With PBE, we obtain for the In₂Sr₄PN (010) surface (Amm2) (9.8 Å thick film) an electron work function of 3.2 eV.
Calculations on the 1T-platinum ditelluride (10-10) surface (14.0 Å thick film) with PBEsol yield an electron work function of 4.9 eV. When PtTe2 (1T, P-3m1) is measured, the work function is 4.65 eV (single crystal, (001) face, ultraviolet photoelectron spectroscopy).
With PBE, we obtain for the InSc₄N₅ (100) surface (C2/m) (9.2 Å thick film) an electron work function of 3.5 eV.
Calculations on the rhombohedral elemental antimony (11-20) surface (R-3m) (10.8 Å thick film) with PBEsol yield an electron work function of 4.4 eV. When Sb (rhombohedral, R-3m) is measured, the work function is 4.55 eV.
With r2SCAN, we obtain for the (001) surface of W2MoSi6 (C222) (6.6 Å film) an electron work function of 4.3 eV.
Calculations on the ZrHfN₂ (001) surface (I4₁/amd) (9.0 Å thick film) with PBE yield an electron work function of 2.1 eV.
Calculations on a (0001) film of Fe3Sn (about 8 Å thick, with Si for the outermost Sn) with r2SCAN yield an electron work function of 4.7 eV.
Calculations on the VScSi₄ (110) surface (F222) (8.3 Å thick film) with PBEsol yield an electron work function of 3.9 eV.
Calculations on the ThCr2Si2-type Ru₂BaAs₂ (101) surface (11.9 Å thick film) with PBE yield an electron work function of 4.1 eV.
Calculations on the MoWGe₂Si₂ (010) surface (Cmmm) (16.2 Å thick film) with PBE yield an electron work function of 4.3 eV.
Calculations on the CsCl-type MnNi (110) surface (10.3 Å thick film) with rev-vdW-DF2 yield an electron work function of 4.8 eV.
With PBE, we obtain for the (10-10) surface of Pb2CGe (P63mc) (3.6 Å film) an electron work function of 4.2 eV.
With r2SCAN, we obtain for the NiMoSi (110) surface (F-43m) (9.9 Å thick film) an electron work function of 4.9 eV.
With r2SCAN, we obtain for the tantalum monocarbide (110) surface (F-43m) (10.2 Å thick film) an electron work function of 4.0 eV. As measured, TaC (Fm-3m) has a work function of 3.7 eV (in vacuum, approximate).
Calculations on a (100) surface slab of FeMgF₄ (~10 Å thick ({110} of the parent tetragonal lattice), outermost F replaced by Br) with revPBE (remark: doubtful) yield an electron work function of 4.9 eV.
Calculations on the (001) surface of Au4Ag (Immm) (22.1 Å film) with PBE+D3(BJ) yield an electron work function of 4.9 eV.
Calculations on the MoTa (010) surface (Cmmm) (7.0 Å thick film) with PBE yield an electron work function of 4.7 eV.
Calculations on the Ni₂GeSi (010) surface (Pmc2₁) (11.2 Å thick film) with PBE yield an electron work function of 4.1 eV.
With WC, we obtain for the pyrite-type palladium diselenide (001) surface (6.2 Å thick film) an electron work function of 5.1 eV. In experiments on PdSe2 (puckered pentagonal layered, Pbca), the work function is 4.88 eV (film, 20 layers, Kelvin probe force microscopy).
With r2SCAN, we obtain for the IrZr₂ (101) surface (I4/mcm) (10.6 Å thick film) an electron work function of 3.8 eV.
Calculations on the B2 PdAl (110) surface (8.6 Å thick film) with PBE yield an electron work function of 4.7 eV.
Calculations on a free-standing 2D crystal of HfSeTe (P3m1) (4 layers thick) with rev-vdW-DF2 (remark: doubtful) yield an electron work function of 4.8 eV.
With PBE+D3(BJ), we obtain for the Sn₄Cu₃Au (10-10) surface (P-3m1) (7.4 Å thick film) an electron work function of 4.2 eV.
With r2SCAN, we obtain for the InNiAg (100) surface (I4mm) (7.9 Å thick film) an electron work function of 4.2 eV.
Calculations on a free-standing 2D crystal of Mn₂SbPSe₆ (R3) (2 layers thick) with LDA (remark: doubtful) yield an electron work function of 5.1 eV.
With PBEsol, we obtain for the (11-20) surface of ScIn2GaN4 (R-3m) (8.0 Å film) an electron work function of 4.4 eV.
With PBEsol, we obtain for the MgBaGe (100) surface (P4/nmm) (11.6 Å thick film) an electron work function of 3.0 eV.
Calculations on the NiRuSi₂ (110) surface (P4/mmm) (8.2 Å thick film) with AM05 yield an electron work function of 4.6 eV.
Calculations on the (100) surface of rutile VO2 (P42/mnm) (9.1 Å film) with PBEsol yield an electron work function of 5.7 eV. In experiments on VO2 (P21/c), the work function is 4.81 eV.
With LDA, we obtain for a free-standing 2D crystal of WSTe (P6₃mc) (3 layers thick) (remark: doubtful) an electron work function of 3.3 eV.
With rVV10, we obtain for the lutetium monotelluride (11-20) surface (P6₃/mmc) (10.0 Å thick film) an electron work function of 3.4 eV.
Calculations on the PtTiSi₂ (010) surface (Pmc2₁) (4.7 Å thick film) with r2SCAN yield an electron work function of 4.8 eV.